DFT results

HSEsol gives Al2TeS (P4/mmm) a calculated band gap of 0.00 eV.
r²SCAN+D3(BJ) gives monoclinic Ta3SBr7 (No. 8) (uniaxial strain ∥ [010]: -3%) a calculated band gap of 0.94 eV.
r²SCAN+rVV10 predicts that monoclinic PdPtGe2S6 (No. 8) has a calculated band gap of 1.30 eV.
HSE06+D3 gives La2GeCl2 (R-3m) (+2.4% biaxial strain in the (0001) plane) a calculated band gap of 0.94 eV.
Experimentally, unstrained Ca3SiO (Imma) has a band gap of 0.87 eV (powder, diffuse reflectance). GW (G0W0@r²SCAN) predicts that orthorhombic Ca3SiO (No. 74) (+2% [100] uniaxial strain, lateral dimensions fixed) has a calculated band gap of 0.92 eV.
B3LYP predicts that monoclinic Ag2CdSiS2Se2 (No. 5) (+1.6% [010] uniaxial strain, lateral dimensions fixed) has a calculated band gap of 1.97 eV.
Experiment gives WO3 (P21/c) at ambient pressure a band gap of 2.7 eV. DFT-PBEsol predicts that WO3 (Pbcn) (at 8 GPa) has a calculated band gap of 1.58 eV.
r²SCAN+rVV10 predicts that cubic MgTiFe4 (No. 216) (uniaxial strain ∥ [111]: +0.5%) (remark: doubtful) has a calculated band gap of 0.00 eV.
r²SCAN0 gives orthorhombic Mg2SnSe4 (No. 36) a calculated band gap of 1.65 eV.
HSE12 predicts that orthorhombic Rh5RuAl6 (No. 65) has a calculated band gap of 0.00 eV.
r²SCAN0 predicts that trigonal Sn3Br2I4 (No. 164) (at 4 gigapascals) has a calculated band gap of 2.61 eV.
DSH+SOC gives rhombohedral ordered PbS0.25Se0.5Te0.25 (No. 160) (R3m site ordering, fraction of unlike pairs = 20%) a calculated band gap of 0.16 eV.